When Ni$_2$HfO$_5$ (R32) is calculated with r²SCAN+U, the net spin moment is 0.00 μ_B/atom.

When CuIrO$_4$ (Cmmm) is calculated with r2SCAN, the mean atomic volume is 10.2 Å3/atom.

We ran r2SCAN on YZnGaO$_4$ (P$\bar{1}$) and found that its mean atomic volume is 12.3 Å3/atom.

We ran r²SCAN+U on NiPdF4 (I41/a) and found that its ρ is 5.33 g/cm³ and its energy above the convex hull of competing phases is 15 meV per atom.

We ran r²SCAN+U on MnVO3 (P-1) and found that its saturation magnetization is 0.00 T and its energy by which FM order is favored over the best competing order is -7 meV per magnetic atom.

When CuAlTeSe (Cc) is calculated with r2SCAN, the rigidity modulus is 29 GPa and the Young's modulus E is 76 GPa.

When Y$_2$Fe$_{14}$Co$_3$ (R$\bar{3}$m) is calculated with r2SCAN, the mean atomic volume is 13.6 Å3/atom.

We ran r²SCAN+rVV10 on MgRu$_2$Te$_5$ (I4/mcm) and found that its mean atomic volume is 24.5 Å3/atom.

We ran r²SCAN+rVV10 on VSbP (Pmma) and found that its ρ is 5.82 g/cm³, its energy above the convex hull of competing phases is 182 meV per atom, its cohesive energy per atom is 4.20 eV/atom and its DOS(E$_F$) is 0.46 per eV per atom.

When ZrTiO$_4$ (zirconium titanate) (P2/c) is calculated with r²SCAN, harmonic, the minimum optical phonon frequency at q = 0 (r2SCAN, imaginary given as negative) is 112 cm^-1, the largest vibrational wavenumber at the Brillouin-zone centre (r2SCAN, LO shift omitted) is 814 cm^-1, the lowest r2SCAN phonon frequency at zone-boundary points q = G/2 (negative if imaginary) is 52 cm^-1, the largest-magnitude imaginary frequency in the r2SCAN phonon spectrum (shown as negative, 0 if none) is 0 cm^-1, the maximum phonon frequency (r2SCAN) is 843 cm^-1 and the average phonon frequency (r2SCAN) is 373 cm^-1. In experiments on ZrTiO4 (zirconium titanate, Zr/Ti disordered, Pbcn), the highest zone-centre phonon is 790 cm⁻¹ (powder, Raman spectroscopy).

We ran r²SCAN+rVV10 on GeMoSe$_5$ (P1) and found that its net spin moment is 0.00 μ_B/atom.

We ran PBEsol on Nb$_2$MnBe$_2$Al (Cmcm) and found that its mean atomic volume is 12.8 Å3/atom.

We ran r²SCAN+U on Na$_2$FeIrO$_6$ (P2$_1$/c) and found that its rigidity modulus is 55 GPa and its Young's modulus E is 139 GPa.

We ran r²SCAN+rVV10 on Ni2Cu3Bi3 (C2/m) and found that its mean atomic volume is 18.3 Å3/atom.

When the BeAl$_2$SiN$_4$ (230) surface (Pmn2$_1$) is calculated with r2SCAN, the specific surface energy is 2.33 J m⁻².

We ran HSE06 on TlAgHg$_2$Si$_2$O$_2$F$_{12}$ (P1) and found that its calculated smallest direct gap is 1.76 eV and its calculated E$_g$^SOC is 1.60 eV.

We ran r²SCAN+U on Ba2BiCoO5 (Pbcm) and found that its net spin moment is 0.00 μ_B/atom.

When the Ba$_2$SrSc$_2$O$_6$ (001) surface (I4/mmm) is calculated with r2SCAN, the ionization potential is 3.83 eV.

When Ti$_2$FeNi (Fm$\bar{3}$m) (spin polarisation off) is calculated with r2SCAN, the ρ is 6.71 g/cm³, the cohesive energy per atom is 4.91 eV/atom and the DOS(E$_F$) is 1.05 per eV per atom.

When Mn$_5$GaN$_2$ (Cmcm) is calculated with r2SCAN, the net spin moment is 0.81 μ_B/atom.

When BeAl2Ge2As4 (C2) is calculated with r²SCAN+rVV10, the ρ is 4.39 g/cm³ and the energy above the convex hull of competing phases is 20 meV per atom.

When the TaMn$_2$B$_4$ (001) surface (Immm) is calculated with r2SCAN, the specific surface energy is 2.19 J m⁻².

We ran r2SCAN on Mn$_3$WN$_4$ (I$\bar{4}$2m) and found that its ΔH$_f$ is -0.64 eV/atom.

When CrF$_3$ (chromium(III) fluoride) (R$\bar{3}$c) is calculated with PBE0, the ΔH$_f$ is -3.06 eV/atom. In experiments on CrF3 (R-3c), the formation enthalpy is -2.875 eV/atom (298 K).

When the (11$\bar{2}$1) facet of IrB (iridium monoboride) (P$\bar{6}$m2) is calculated with r2SCAN, the work function Φ is 5.00 eV.

When TiVAs$_2$ (P$\bar{3}$m1) is calculated with r2SCAN, the bulk elastic modulus is 107 GPa.

When Cr$_5$B$_2$ (C2/c) is calculated with r2SCAN, the net spin moment is 0.00 μ_B/atom.

We ran r2SCAN on ZrMoGa$_3$ (Cmme) and found that its ΔH$_f$ is -0.36 eV/atom.

We ran r²SCAN+U+rVV10 on MnCrF$_7$ (C222$_1$) and found that its max. atomic moment is 2.39 μ_B, its saturation magnetization is 0.00 T and its energy by which FM order is favored over the best competing order is -7 meV per magnetic atom.

When CrSeI (P-3m1) is calculated with r²SCAN+rVV10, the mean atomic volume is 25.9 Å3/atom.

When Sc2Ge (P-62m) is calculated with r2SCAN, the ΔH$_f$ is -0.78 eV/atom.

We ran r²SCAN+rVV10 on the (011) surface of CrThS3 (Pnma) (remark: may be polar) and found that its specific surface energy is 1.04 J m⁻².